DFT results

According to DFT-r2SCAN, the lithium nickel oxide LiNi2O4 (Imma, orthorhombic) has a density of 4.85 g/cc, a decomposition energy (negative if stable) of -48 meV/atom and a cohesion energy of 4.52 eV per atom.
At the DFT-r2SCAN level, hexagonal Ni2In (P6_3/mmc, hexagonal) shows a density of 9.45 g/cc, a decomposition energy (negative if stable) of 138 meV/atom, a cohesion energy of 3.91 eV per atom and a N(EF) of 0.49 per eV per atom.
According to DFT-HSE06, Cs3Ca2MgBi3 (Pmmn) has a calculated band-gap energy of 1.41 eV.
According to DFT-r2SCAN, the manganese cobalt boride MnCoB2 (Pmn2_1, orthorhombic) has a volume of 8.0 Å3/atom.
According to DFT-r2SCAN, SrAg4As2 (R-3m) has a formation energy per atom of -0.38 eV per atom.
According to DFT-r2SCAN, LiSi2BO6 (P1, triclinic) has a volume of 10.6 Å3/atom. Experiment gives LiSi2BO6 (P21) a volume of 11.12 Å³/atom (diffraction).
At the r²SCAN+U+rVV10 level, FeCl (F-43m) shows a magnetic moment of 0.00 Bohr magnetons per atom.
At the DFT-HSE06 level, CsSbS2 (P2_1/c, monoclinic) shows a calculated Eg^dir of 2.79 eV.